DFT results

crystal & symmetry & method & remark & result & lab value \\
\hline
GdIr3Pt2 & P6/mmm, hexagonal & PBEsol+U & - & volume per atom 17.3 A^3/atom & - \\
SiSb2Se4 & R-3m, rhombohedral & LDA & doubtful: it includes the strain energy of another functional's geometry & enthalpy of formation -0.20 eV/atom & - \\
ordered TiSi0.5Ge1.5 & P3m1, trigonal & r2SCAN & - & lowest Γ-point phonon frequency excluding acoustic modes (imaginary reported as negative) -32.74 cm⁻¹ & - \\
MoNi & Pmma & r2SCAN & - & volume per atom 12.9 A^3/atom & - \\
Pb3CaTe4 & Cmmm & PBEsol & without LO-TO splitting & top zone-centre optical mode 163 cm⁻¹ & - \\
Cu & - & PBEsol & - & bulk modulus B_0 164 GPa & bulk modulus 137.1 GPa (300 K, ultrasonic pulse-echo) \\
LaPtGe2Al & I4mm, tetragonal & PBEsol & - & enthalpy of formation -0.83 eV/atom & - \\
BeHgZnSe3 & Imm2 & PBEsol & doubtful & static ε_r 14.7 & - \\